Simulation summary

| crystal | space group | case | theory | remark | formation energy [eV atom⁻¹] | lab value |
|---|---|---|---|---|---|---|
| Cu3CoCd2Mg2 | P4/mmm | 2:2 superlattice | DFT-LDA | doubtful | 0.07 | - |
| CsCl-type AlRh | - | - | DFT (PBEsol) | - | -1.10 | formation enthalpy -212.7 kJ/mol (powder, direct synthesis calorimetry) |
| Pd2IrFeLa2Sb4 | P4mm | 1:1 superlattice | MACE-MPA-0 (machine-learned potential) | - | -0.75 | - |
| Ti2ON | P4/mmm | - | DFT-LDA | doubtful: it includes the strain energy of another functional's geometry | -2.49 | - |
| PtCo4Fe | Amm2 | - | DFT (r2SCAN) | doubtful: it includes the strain energy of another functional's geometry | -0.08 | - |
| GaAuCu2Se2S2 | Fmm2 | 1:1 superlattice | DFT (r2SCAN) | - | -0.35 | - |
| Ni2N | Pnnm | - | DFT (r2SCAN) | doubtful: it includes the strain energy of another functional's geometry | 0.17 | - |
| CuSrP | P-6m2 | - | PET-OMat-S (machine-learned potential) | - | -0.81 | - |